| Compound | Space group | Case | Theory | Remark | Result | observed |
|---|---|---|---|---|---|---|
| KLiWCl6 | F-43m | - | WC | - | near-Fermi-level density of states (DOS, window half-width ≈ 0.2 eV) 0.969 states/eV per atom | - |
| Pd4Se | P-421c | - | LAK | - | near-Fermi-level density of states (DOS, window half-width ≈ 0.2 eV) 0.456 states/eV per atom | - |
| La2NiAlO6 | R-3 | - | DFT (PBE) | - | near-Fermi-level density of states (DOS, window half-width ≈ 0.2 eV) 0.294 states/eV per atom; spin polarization ratio near the Fermi energy 99.99 %; largest local magnetic moment (spin contribution) 0.796 μ_B | - |
| PdSn4 | Ccce | - | WC | doubtful | near-Fermi-level density of states (DOS, window half-width ≈ 0.2 eV) 0.336 states/eV per atom | - |
| Pd | Fm-3m | - | DFT (PBE) | - | near-Fermi-level density of states (DOS, window half-width ≈ 0.2 eV) 2.228 states/eV per atom; average electron speed at the Fermi level 2.784 10⁵ m/s; GH 44.74 GPa; VRH-averaged elastic modulus E 123.3 GPa; C11 201.1 GPa; C12 152.4 GPa | shear modulus = 50 GPa, Young's modulus = 117 GPa (cold worked), C11 = 222.13 GPa (single crystal, 293 K, ultrasonic), C12 = 176 GPa (cubic, single crystal) |
| NaTlTe2 | I-4m2 | - | DFT (PBEsol) | doubtful | near-Fermi-level density of states (DOS, window half-width ≈ 0.2 eV) 0.320 states/eV per atom; average electron speed at the Fermi level 9.980 10⁵ m/s | - |
| NiAs-type PtSb | - | -2% biaxial strain in the (11-20) plane | revTPSS | - | near-Fermi-level density of states (DOS, window half-width ≈ 0.2 eV) 0.444 states/eV per atom | - |
| AgGaOS | Pmm2 | - | r2SCAN+D3(BJ) | - | near-Fermi-level density of states (DOS, window half-width ≈ 0.2 eV) 0.075 states/eV per atom | - |
| NbRu2Al | P4/mmm | - | r2SCAN meta-GGA | - | near-Fermi-level density of states (DOS, window half-width ≈ 0.2 eV) 0.272 states/eV per atom; average electron speed at the Fermi level 4.504 10⁵ m/s | - |
| potassium trifluorochromate(II) (KCrF3) | Pm-3m | - | r2SCAN meta-GGA | - | near-Fermi-level density of states (DOS, window half-width ≈ 0.2 eV) 0.183 states/eV per atom; spin polarization ratio near the Fermi energy 100 %; largest local magnetic moment (spin contribution) 3.578 μ_B | KCrF3 (monoclinic perovskite (I112/m), C2/m): ordered moment = 3.34 μB (for Cr, 10 K, neutron powder diffraction) |
| alpha-Sn | Fd-3m | - | DFT (PBE) | - | near-Fermi-level density of states (DOS, window half-width ≈ 0.2 eV) 0.078 states/eV per atom; GH 20.82 GPa; VRH-averaged elastic modulus E 51.93 GPa; C11 54.07 GPa; C12 24.29 GPa; C44 26.06 GPa | C11 = 69 GPa (gray tin, 300 K), C12 = 29 GPa (diamond), C44 = 36.2 GPa (gray tin, 300 K); Sn (I41/amd): shear modulus = 18.4 GPa (cast); Sn (body-centred tetragonal, I41/amd): Young's modulus = 55 GPa |
| Fe3GaP | Pm-3m | - | WC | - | near-Fermi-level density of states (DOS, window half-width ≈ 0.2 eV) 0.663 states/eV per atom; spin polarization ratio near the Fermi energy -23.98 %; largest local magnetic moment (spin contribution) 1.769 μ_B | - |
| Sn2Pb3Si3 | Pm | - | DFT (PBE) | - | near-Fermi-level density of states (DOS, window half-width ≈ 0.2 eV) 0.414 states/eV per atom | - |
| osbornite (titanium mononitride) | - | - | r2SCAN meta-GGA | - | near-Fermi-level density of states (DOS, window half-width ≈ 0.2 eV) 0.409 states/eV per atom; average electron speed at the Fermi level 7.292 10⁵ m/s | - |
| NbReS2Se2 | R3m | - | DFT (PBE) | doubtful: the average over energy may be far from the value at the Fermi level itself, and can even change the other way | near-Fermi-level density of states (DOS, window half-width ≈ 0.2 eV) 0.677 states/eV per atom | - |
| HfTaZr2Si4 | Pmmm | on the lattice of HfTaTi2Si4 | RPBE | - | near-Fermi-level density of states (DOS, window half-width ≈ 0.2 eV) 0.485 states/eV per atom | - |
| tetrairon mononitride (Fe4N) | Pm-3m | +0.5% uniaxial strain along [001] | revPBE | - | near-Fermi-level density of states (DOS, window half-width ≈ 0.2 eV) 1.274 states/eV per atom; spin polarization ratio near the Fermi energy -34.87 %; largest local magnetic moment (spin contribution) 2.924 μ_B | unstrained Fe4N (fcc, Pm-3m): ordered moment = 2.98 μB (for Fe, 300 K, one of two Fe sublattices) |
| ZrTaCSi | R3m | at 3 GPa | DFT (PBEsol) | - | near-Fermi-level density of states (DOS, window half-width ≈ 0.2 eV) 0.614 states/eV per atom; average electron speed at the Fermi level 4.219 10⁵ m/s | - |
| Fe2CoNi | P2/m | - | DFT (PBEsol) | - | near-Fermi-level density of states (DOS, window half-width ≈ 0.2 eV) 0.963 states/eV per atom; average electron speed at the Fermi level 2.669 10⁵ m/s; spin polarization ratio near the Fermi energy -67.66 %; largest local magnetic moment (spin contribution) 2.675 μ_B | - |
| HfWCN | R3m | at 5 GPa | DFT (PBE) | - | near-Fermi-level density of states (DOS, window half-width ≈ 0.2 eV) 0.307 states/eV per atom; average electron speed at the Fermi level 6.516 10⁵ m/s | - |
| SbVAs2F2 | P-6m2 | -1.5% biaxial strain in the (0001) plane | vdW-DF-cx | - | near-Fermi-level density of states (DOS, window half-width ≈ 0.2 eV) 0.334 states/eV per atom | - |
| copper(II) oxide (CuO) | P4_2/mmc | +3% shear strain between [110] and [001] | WC | - | near-Fermi-level density of states (DOS, window half-width ≈ 0.2 eV) 0.558 states/eV per atom; average electron speed at the Fermi level 2.967 10⁵ m/s; E_strain 0.258 meV atom⁻¹; shear stress τ 0.276 GPa | - |
| In2Au2O3Te3 | C2 | - | r2SCAN meta-GGA | - | near-Fermi-level density of states (DOS, window half-width ≈ 0.2 eV) 0.156 states/eV per atom | - |
| B2 titanium monoaluminide | - | - | DFT (PBEsol) | - | near-Fermi-level density of states (DOS, window half-width ≈ 0.2 eV) 1.159 states/eV per atom; average electron speed at the Fermi level 2.723 10⁵ m/s | - |
| Ir2Ni2SiGe3 | Pm | - | TPSS | doubtful: the k-mesh, or the interpolation on it, may be too coarse | near-Fermi-level density of states (DOS, window half-width ≈ 0.2 eV) 0.311 states/eV per atom | - |
| CuLi2Sn | Fm-3m | - | PW91 | - | near-Fermi-level density of states (DOS, window half-width ≈ 0.2 eV) 0.303 states/eV per atom; average electron speed at the Fermi level 10.24 10⁵ m/s | - |
| GdRuNiSi2 | I-4m2 | +2.25% uniaxial strain along [001], other dimensions held | LDA (VWN) | - | near-Fermi-level density of states (DOS, window half-width ≈ 0.2 eV) 0.524 states/eV per atom; spin polarization ratio near the Fermi energy -2.33 %; largest local magnetic moment (spin contribution) 6.941 μ_B | - |
| orthorhombic iron tetraboride | - | +3% biaxial strain in the (010) plane, other dimensions held | vdW-DF-C09 | - | near-Fermi-level density of states (DOS, window half-width ≈ 0.2 eV) 0.327 states/eV per atom | - |
| ordered Sn0.25Ge0.75 | C2/m | - | DFT-LDA | doubtful | near-Fermi-level density of states (DOS, window half-width ≈ 0.2 eV) 0.059 states/eV per atom | - |
| GeSiCSn | R3m | - | DFT (PBE) | - | near-Fermi-level density of states (DOS, window half-width ≈ 0.2 eV) 0.049 states/eV per atom | - |
| B2 nickel monoaluminide | Pm-3m | - | DFT (PBE) | - | near-Fermi-level density of states (DOS, window half-width ≈ 0.2 eV) 0.414 states/eV per atom; average electron speed at the Fermi level 7.207 10⁵ m/s | - |
| Ru2Nb3N5 | R-3m | - | DFT (PBEsol) | - | near-Fermi-level density of states (DOS, window half-width ≈ 0.2 eV) 0.328 states/eV per atom | - |